LDA predicts that a 2D slab of Ce2 I2 Te1 (on the lattice of La2TeI2) has an electronic density of states near the Fermi level (within about 0.2 eV) of 3.233 states/eV per atom, a spin polarization around the Fermi energy of 82.05 % and a largest atomic spin magnetic moment of 0.936 μB.
PBEsol gives As2 In3 Sb1 (space group P1, triclinic) (remark: doubtful: it relaxed to a cell whose proportions differ from the given one's by over 8%) a theoretical VBM–CBM gap of 0.00 eV.
PBEsol gives Ga3 In3 O12 Sc2 (space group R3, rhombohedral) (on the lattice of Sc2Al3In3O12) (remark: doubtful) a hole effective mass (harmonic mean over directions) of 3.266 m₀.
r2SCAN gives O5 Ti1 W1 (space group I4mm, tetragonal) (remark: doubtful) a hole effective mass (harmonic mean over directions) of 1.453 m₀.
PBE gives Bi1 Sb1 Te4 Tl2 (space group C2/m, monoclinic) (-0.75% uniaxial strain along [100]) a unit-cell parameter a of 15.93 Å, a cell length b of 4.545 Å, a cell parameter along the c axis of 7.863 Å, a density of 7.391 g cm⁻³, a mean nearest-neighbor separation of 3.196 Å and a minimum distance from Sb to its nearest neighbors of 3.111 Å.
revPBE predicts that Al1 Fe1 Ni2 (space group P4/mmm, tetragonal) (-1.5% uniaxial strain along [001]) has a magnetization M of 0.86 μB/atom.
r2SCAN gives NiCu3 (space group Cmmm) a volume of 11.2 Å3/atom.
HSE03 gives Bi1 La1 O1 Se2 (space group P4/nmm, tetragonal) a theoretical lowest direct bandgap of 1.083 eV.
Measurements on Mg1 O4 Zn3 (alloy, P63mc) find a band gap of 3.83 eV (film, optical absorption). PBE0+D3(BJ) predicts that Mg1 O4 Zn3 (space group P3m1, trigonal) (+1.2% biaxial strain in the (0001) plane) has a theoretical lowest direct bandgap of 3.526 eV.
LAK gives Ga1 In2 Sb3 (space group Cm, monoclinic) (remark: doubtful: it includes the strain energy of another functional's geometry) a formation enthalpy of -0.28 eV/atom.
r2SCAN gives a 2D slab of Bi2 Ge1 Te4 (+1% biaxial strain in its plane) (remark: doubtful) a conduction band minimum below the vacuum level of 4.36 eV.
LDA gives AlInP2 (space group P4/mmm) a volume of 18.1 Å3/atom.
rev-vdW-DF2 gives Cd1 Mg2 O4 Sn1 (space group P4mm, tetragonal) a formation enthalpy of -1.78 eV/atom.
MACE-MPA-0+D3(BJ) (machine-learned potential) predicts that NaLaHf2O6 (space group I-42m) has a volume of 13.2 Å3/atom.
PET-OMat-S (machine-learned potential) gives Pt1 Si1 V6 (space group Pm-3, cubic) (-1.5% biaxial strain in the (001) plane) a volume of 13.1 Å3/atom.
LDA gives Ga2 Nb1 Ti1 (space group Pmmm, orthorhombic) (-2.25% biaxial strain in the (001) plane, other dimensions held) a mean nearest-neighbor separation of 2.706 Å, a minimum distance from Ga to its nearest neighbors of 2.694 Å and a longest center-to-vertex distance in the Ga coordination polyhedron of 2.850 Å.
PBE+D3(BJ) predicts that CdI2-type magnesium dibromide has a lowest zone-center optical phonon frequency (negative if imaginary) of 93.99 1/cm and a mean clamped-ion dielectric constant of 3.449.
GFN1-xTB (tight binding) gives W3AgS3 (space group P63/m) (remark: without LO-TO splitting) an ω_max(Γ) of 350 1/cm.
When unstrained SnSe (Pnma) is measured, the band gap is 0.9 eV (approximate). revPBE predicts that rock-salt SnSe (space group Fm-3m) (+0.75% biaxial strain in the (001) plane) has a theoretical VBM–CBM gap of 0.00 eV.
SevenNet-0 (machine-learned potential) gives Cr2Tl (space group I4/mmm) an elastic modulus C44 of 30.31 GPa, a VRH Poisson's ratio of 0.406, a polycrystalline longitudinal sound velocity of 3.680 km s⁻¹, a transverse wave speed c_T in a polycrystalline solid of 1.466 km s⁻¹ and a Debye temperature from elastic wave velocities of 195.4 K.
PBE gives Ga1 Ta1 (space group Cmmm, orthorhombic) (-1.5% uniaxial strain along [010]) a unit-cell parameter a of 3.640 Å, a cell length b of 4.355 Å, a cell parameter along the c axis of 4.208 Å, a density of 12.48 g cm⁻³, a mean nearest-neighbor separation of 2.782 Å and a minimum distance from Ga to its nearest neighbors of 2.782 Å.
MACE-MPA-0 (machine-learned potential) predicts that Cd4 O8 Si1 Sn1 (space group F-43m, cubic) has a polycrystalline longitudinal sound velocity of 5.135 km s⁻¹, a transverse wave speed c_T in a polycrystalline solid of 2.327 km s⁻¹ and a Debye temperature from elastic wave velocities of 329.9 K.
PBEsol predicts that Mg1 O5 Zn4 (space group I-4m2, tetragonal) (+2% biaxial strain in the (110) plane) has an out-of-plane strain normal to (110) of -3.136 %.
PBE predicts that Co4 Hf1 Si4 Zr1 (space group Cmmm, orthorhombic) (-3% uniaxial strain along [010]) has an electronic density of states near the Fermi level (within about 0.2 eV) of 0.616 states/eV per atom, an E(ε) − E(0) of 9.936 meV per atom and a stress along the uniaxial loading direction (positive for tension) of -7.366 GPa.
revTPSS predicts that As1 Nb1 P1 (space group Cm, monoclinic) has a theoretical VBM–CBM gap of 0.00 eV.
PET-OMat-S (machine-learned potential) predicts that MgCdS2 (space group P3m1) (+1.5% uniaxial strain along [11-20]) has an E(ε) − E(0) of 0.881 meV per atom and a stress along the uniaxial loading direction (positive for tension) of 0.757 GPa.
LDA gives Mo1 S1 Se1 Te2 W1 (space group P3m1, trigonal) (-1.6% uniaxial strain along [11-20]) a hole effective mass (harmonic mean over directions) of 1.184 m₀.
PET-OMat-S (machine-learned potential) gives Ag8 S3 Se1 (space group Pm-3m, cubic) (remark: without LO-TO splitting) an ω_max(Γ) of 208 1/cm.
PBEsol gives Au3 Cd1 (space group Pm-3m, cubic) (remark: doubtful) an average band velocity magnitude at E_F of 10.99 10⁵ m/s.
MACE-MPA-0 (machine-learned potential) gives S4 Sn1 Zr1 (space group I-4, tetragonal) (remark: doubtful: it relaxed to a cell whose proportions differ from the given one's by over 8%) a lowest zone-center optical phonon frequency (negative if imaginary) of 51.81 1/cm.
r2SCAN gives Ge1 Si3 (space group P-4m2, tetragonal) (-1.5% biaxial strain in the (100) plane) a volume of 20.3 Å3/atom.
LDA gives Nb1 O4 V1 (space group I-4m2, tetragonal) (-0.5% biaxial strain in the (100) plane) an electronic density of states near the Fermi level (within about 0.2 eV) of 0.615 states/eV per atom, a spin polarization around the Fermi energy of 88.78 % and a largest atomic spin magnetic moment of 1.516 μB.